DFT results

- Fe5SiB2 in I4/mcm: DFT-r2SCAN site-projected magnetic moment of Si -0.11 μ_B, site-projected magnetic moment of B -0.10 μ_B
- NaNi3(CO3)4 in R32: r2SCAN+U site-projected magnetic moment of Ni 1.65 μ_B
- Cs3CrSe2S2 in Fmm2: r2SCAN+rVV10 site-projected magnetic moment of Cr 1.11 μ_B, site-projected magnetic moment of Se -0.04 μ_B, site-projected magnetic moment of S -0.05 μ_B
- CeRuH5 in Immm: DFT-r2SCAN site-projected magnetic moment of Ru 0.04 μ_B
- InSnVCl6 in P312: r2SCAN+U+rVV10 site-projected magnetic moment of V 1.81 μ_B
- HgCrNpO6 in C2/c: r2SCAN+U site-projected magnetic moment of Cr 1.67 μ_B, site-projected magnetic moment of Np 1.06 μ_B
- In2(O2)F6 in Fmmm: r2SCAN+rVV10 site-projected magnetic moment of O 0.57 μ_B
- MnInGaF6 in P312: r2SCAN+U site-projected magnetic moment of Mn 4.28 μ_B
- CoFe3V2(PO4)6 in P1: r2SCAN+U site-projected magnetic moment of Co -3.01 μ_B
- CoNi7Pt4 in P-1: DFT-r2SCAN site-projected magnetic moment of Co 2.13 μ_B
- Ni3Rh2 in R-3m: DFT-r2SCAN site-projected magnetic moment of Rh 0.61 μ_B
- NaPbCrCl6 in P-31c: r2SCAN+U+rVV10 site-projected magnetic moment of Cr 2.74 μ_B
- CuMg30MnO32 in P4/mmm: r2SCAN+U site-projected magnetic moment of Cu -0.66 μ_B, site-projected magnetic moment of Mn 4.18 μ_B
- LaIrZnAl in R3m: DFT-r2SCAN site-projected magnetic moment of La 0.04 μ_B, site-projected magnetic moment of Ir 0.04 μ_B
- monazite-type CeAsO4: r2SCAN+U site-projected magnetic moment of Ce 0.95 μ_B
- Mn4Co3Ru in Pmmm: DFT-r2SCAN site-projected magnetic moment of Ru -0.29 μ_B
- HfAgAu in I4mm: DFT-r2SCAN site-projected magnetic moment of Hf 0.16 μ_B
- CoSeS in P2_13: DFT-r2SCAN site-projected magnetic moment of Co 1.08 μ_B, site-projected magnetic moment of Se -0.04 μ_B
- CoNiIrGa in F-43m: DFT-r2SCAN site-projected magnetic moment of Co 1.74 μ_B, site-projected magnetic moment of Ni 0.91 μ_B, site-projected magnetic moment of Ir 0.29 μ_B, site-projected magnetic moment of Ga -0.04 μ_B
- Nb5Mo4Co in P4/mmm: DFT-r2SCAN site-projected magnetic moment of Co 1.66 μ_B
- UAsS in P4/nmm: DFT-r2SCAN site-projected magnetic moment of U 2.39 μ_B, site-projected magnetic moment of S -0.04 μ_B; vs experiment: ordered moment 1.24 μB (for U, 4 K, neutron powder diffraction)
- Na3PaNp2Se6 in C2/m: r2SCAN+rVV10 site-projected magnetic moment of Pa 1.25 μ_B, site-projected magnetic moment of Np 3.81 μ_B
- V(SO4)2 in C2/m: r2SCAN+U+rVV10 site-projected magnetic moment of V 0.85 μ_B
- TlPb2NpCl8 in P2/m: r2SCAN+U site-projected magnetic moment of Np 3.70 μ_B
- NaRhTeO6 in P-31c: DFT-r2SCAN site-projected magnetic moment of Rh 0.86 μ_B, site-projected magnetic moment of O 0.14 μ_B
- Co3Zn in P4/mmm: DFT-r2SCAN site-projected magnetic moment of Zn -0.05 μ_B
- Ni12IrGe3 in P4/mmm: DFT-r2SCAN site-projected magnetic moment of Ir 0.81 μ_B
- Ce2CmO6 in P-3m1: DFT-r2SCAN magnetic moment per Cm site 5.87 μ_B
- Ti12SnSb3 in Pmmm: DFT-r2SCAN site-projected magnetic moment of Sn -0.05 μ_B
- TaCoRuSn in F-43m: DFT-r2SCAN site-projected magnetic moment of Ta 0.07 μ_B, site-projected magnetic moment of Co 1.65 μ_B, site-projected magnetic moment of Ru 0.32 μ_B
- K2UBr4Cl2 in C2/m: r2SCAN+U site-projected magnetic moment of U 1.89 μ_B
- ScNb2Mn3 in P4/mmm: DFT-r2SCAN site-projected magnetic moment of Sc -0.23 μ_B, site-projected magnetic moment of Nb -1.00 μ_B